Simulation summary

compound & symmetry & system & method & remark & result & measured \\
\hline
BeBrCl & Ima2 & - & PBE+D3(BJ) & - & atomic volume 24.5 Å3/atom & - \\
Mo1 Nb3 Se8 & Pmm2 & - & rev-vdW-DF2 & doubtful & electronic DOS in a window of about ±0.4 eV centered on the Fermi energy 0.632 states/eV per atom & - \\
HfTiGe2 & Pmma & - & DFT (PBEsol) & - & ΔH$_{f}$ -0.52 eV/atom & - \\
Nb1 S4 W1 & P-6m2 & sheared by +1.12% between the [1-100] and [11-20] axes & DFT (PBE) & - & electronic DOS in a window of about ±0.2 eV centered on the Fermi energy 0.420 states/eV per atom & - \\
O6 Pb2 Ti1 Zr1 & P4/mmm & starting from the P4/mmm structure & r2SCAN meta-GGA & doubtful & electron effective mass 0.79 m_e & - \\
Hf3 N4 Ti1 & C2/m & - & DFT (PBEsol) & - & electronic DOS in a window of about ±0.2 eV centered on the Fermi energy 0.370 states/eV per atom & - \\
rock-salt HgS & Fm-3m & - & DFT (PBE) & - & bulk modulus K 67 GPa & HgS (P3221): bulk modulus = 19.4 GPa (powder, high-pressure X-ray diffraction to 20 GPa) \\
half-Heusler ErNiSb & - & - & PET-OMat-S (machine-learned potential) & - & ΔH$_{f}$ -0.90 eV/atom & - \\
Al1 As6 Ga4 In1 & Cm & - & HSE06@PBE & - & computed direct band gap 1.149 eV & - \\
Ba1 O6 Ru2 Sr1 & Amm2 & +3% axial strain in the [100] direction & DFT (PBEsol) & - & electronic DOS in a window of about ±0.2 eV centered on the Fermi energy 0.677 states/eV per atom; largest local magnetic moment (spin contribution) 0.000 Bohr magnetons & - \\
In1 S4 Sn1 Ta2 & P-6m2 & +0.75% axial strain in the [0001] direction & DFT (PBEsol) & - & computed band gap 0.00 eV & - \\
cubic perovskite AgMgF$_{3}$ & Pm-3m & - & DFT-LDA & - & atomic volume 11.3 Å3/atom & - \\
LaRu4P12 & Im-3 & - & rSCAN & - & computed band gap 0.00 eV & band gap = 0 eV (a metal, no gap) \\
CdS & P63/mmc & - & DFT (PBEsol) & - & computed band gap 0.40 eV & CdS (P63mc): band gap = 2.42 eV \\
Au1 Na1 O2 & C2/m & - & PET-OMat-S (machine-learned potential) & - & atomic volume 14.1 Å3/atom & - \\
Li2 Pb1 Sn1 & Fm-3m & - & PET-OMat-S (machine-learned potential) & - & ΔH$_{f}$ -0.32 eV/atom & - \\
scheelite-type ZrSiO$_{4}$ & - & - & DFT (PBEsol) & - & atomic volume 9.8 Å3/atom & volume = 9.81 Å³/atom (diffraction) \\
Bi1 I1 Te1 & P2$_{1}$/c & - & PBE0@PBE & - & computed direct band gap 2.179 eV & Bi1 I1 Te1 (P-3m1): band gap = 0.38 eV \\
S4 V1 Zr1 & P-3m1 & biaxial ε$_{∥}$ = +1%, (0001) plane & DFT-LDA & doubtful & electronic DOS in a window of about ±0.2 eV centered on the Fermi energy 0.360 states/eV per atom; spin polarization near the Fermi level 70.36 % & - \\
C2 Mo3 & P6$_{3}$/mmc & - & DFT-LDA & doubtful: it includes the strain energy of another functional's geometry & ΔH$_{f}$ 0.12 eV/atom & C2 Mo3 (phase not stated): formation enthalpy = -64 kJ/mol \\
rock salt InN & Fm-3m & at a pressure of 3 GPa & PET-OMat-S (machine-learned potential) & - & Voigt–Reuss–Hill shear modulus 95.52 GPa; Young's modulus (Voigt–Reuss–Hill average) 240.8 GPa; enthalpy relative to the wurtzite phase 162.7 meV per atom & - \\
omega-Zr & P6/mmm & - & PET-OMat-S (machine-learned potential) & - & elastic stiffness coefficient c$_{44}$ 33.86 GPa; Poisson's ratio (Hill) 0.304; longitudinal sound velocity v$_{l}$ (polycrystalline) 4.838 km s⁻¹; v$_{t}$ (polycrystal) 2.565 km s⁻¹; Debye temperature derived from elastic moduli 299.4 K & Poisson's ratio = 0.311 (ultrasonic velocities), longitudinal speed of sound = 4.996 km/s (polycrystal, ultrasonic interferometry at about 7-11 GPa), transverse speed of sound = 2.616 km/s (polycrystal, ultrasonic interferometry at about 7-11 GPa), Debye temperature = 306.1 K (polycrystal, from elastic constants, from ultrasonic speeds at about 7-11 GPa) \\
Cd2 Mg1 O4 Sn1 & P3m1 & - & MACE-MPA-0 (machine-learned potential) & - & atomic volume 16.0 Å3/atom & - \\
Ag3 Cu3 Ni2 & P-6m2 & - & PET-OMat-S (machine-learned potential) & without LO-TO splitting & highest-frequency Γ mode without LO–TO splitting 266 cm^-1 & - \\